(110) Zr<sub>3</sub>Ru surface (space group P4/mmm) | DFT-r2SCAN | surface energy: 1.69 J/m²
Be<sub>2</sub>Ge<sub>2</sub>Sb<sub>3</sub>P (space group C2), carriers: both | DFT-HSE06 | least vertical distance from the holes' band to the next, near its edge, in HSE06: 0.12 eV
Ag2HgSnTe2S2 (space group C2, #5) | DFT-r2SCAN | density: 6.12 g/cm³ | energy above competing phases: 50 meV/atom | cohesive energy: 2.70 eV/atom
Cu2CdSiTe2S2 (space group C2) | strained cells' levels (r2SCAN, without spin-orbit coupling) | electrons' deformation potential: 5.9 eV
TiTa<sub>4</sub>W<sub>3</sub> (space group Pmmm) | DFT-r2SCAN | formation energy: -0.06 eV per atom
double perovskite Ca<sub>2</sub>InTaO<sub>6</sub> | r2SCAN+rVV10 | magnetic moment: 0.00 μB per atom
AgMg<sub>2</sub>GaS<sub>4</sub> (space group Pmn2<sub>1</sub>), start: r²SCAN, carriers: holes | G0W0@r2SCAN, with spin-orbit coupling where it matters, averaged at 300 K, over all directions | mean hole mass by G0W0: 2.769 mₑ
SrMg<sub>3</sub>GeN<sub>4</sub> (space group I4<sub>1</sub>/a) | DFT-HSE06 | calculated band gap: 3.46 eV
(210) Cu<sub>2</sub>AlSi<sub>2</sub> surface (space group P4/nmm) | DFT-r2SCAN | work function: 4.59 eV
BiInS<sub>3</sub> (space group P2<sub>1</sub>/m) | strained cells' levels (r2SCAN, without spin-orbit coupling) | holes' deformation potential: 1.7 eV
KIO<sub>3</sub> (space group R3c) | DFT-r2SCAN | volume: 17.7 Å³ per atom; vs observed: KIO3 (P1): volume 17.78 Å³/atom (diffraction)
(104) W<sub>2</sub>BeB surface (space group Amm2) | DFT-r2SCAN | surface energy: 3.57 J/m²